Calculated properties

Compound; Space group; Method; Result; measured
Pd5Ba2Ge3; Ibam; r2SCAN; "states at the Fermi level per eV per atom of its element (Ba 5d) 0.54; states at the Fermi level per eV per atom of its element (Pd 4d) 0.31; states at the Fermi level per eV per atom of its element (Ge 4s) 0.065; states at the Fermi level per eV per atom of its element (Ge 4p) 0.76"; -
ZrInNaBr6; P-31c; r2SCAN+rVV10; "quadrupole coupling size (In) 7.59 MHz; highest NQR line (In) 1.26 MHz; field gradient Vzz (Zr) -0.34 ×10²¹ V/m²; field gradient's asymmetry (Zr) 0.00; quadrupole coupling size (Zr) 1.43 MHz; highest NQR line (Zr) 0.430 MHz"; -
Rh5Zr2Si; Pbam; r2SCAN; "field gradient Vzz (Zr) 1.70 ×10²¹ V/m²; field gradient's asymmetry (Zr) 0.58; quadrupole coupling size (Zr) 7.24 MHz; highest NQR line (Zr) 2.05 MHz; field gradient Vzz (Si) 2.64 ×10²¹ V/m²; field gradient's asymmetry (Si) 0.71"; -
NiSr4; Pm-3m; r2SCAN; "interband ε2 (0.5 eV) 26; interband ε2 (0.75 eV) 39; interband ε2 (1 eV) 29; interband ε2 (1.25 eV) 22; interband ε2 (1.5 eV) 17; interband ε2 (2 eV) 9.0"; -
TlCuCoCl6; P1; r2SCAN+U+rVV10; "electron mass (at 10° from [01−1]) 4.5 m_e; electron mass (at 11° from [1−1−1]) 8.1 m_e; electron mass (at 6° from a) 12 m_e"; -
SnPt2SrGe; P4/nmm; r2SCAN; "colour CIELAB (L*) 82; colour CIELAB (a*) -1; colour CIELAB (b*) 6; colour CIELAB (C*) 6"; -
Rb2ZnPt2O6; C2/m; r2SCAN; "electrons per atom (filled shells, Rb 4p) 5.9; band centre from the valence band top (filled shells, Rb 4p) -10.46 eV; electrons per atom (filled shells, Zn 3d) 9.9; band centre from the valence band top (filled shells, Zn 3d) -4.38 eV; electrons per atom (filled shells, Pt 5d) 7.7; band centre from the valence band top (filled shells, Pt 5d) -3.26 eV"; -
PbN2S2; P212121; r2SCAN+rVV10; "energy above hull 502 meV/atom; cohesive energy 3.55 eV/atom; density 5.07 g/cm³; formation energy with spin-orbit coupling 0.262 eV/atom"; PbN2S2 (phase not stated): density = 4.2 g/cm³
Zn2AgY5; I4/mcm; r2SCAN; "interband ε2 (3 eV) 5.5; interband ε2 (5 eV) 5.2"; -
BiMgK; P4/nmm; HSE06; computed band gap 1.1 eV; band gap = 0.02 eV (single crystal, 5.2 K, scanning tunnelling spectroscopy)
C10H10BrF6N2P; P21/c; r2SCAN+rVV10; "mean Bader charge (C) 0.20 e; mean Bader charge (H) 0.12 e; mean Bader charge (P) 3.99 e; mean Bader charge (N) -1.27 e; mean Bader charge (Br) 0.29 e; mean Bader charge (F) -0.83 e"; -
Al4Ba; I4/mmm; r2SCAN; bulk modulus 54 GPa; -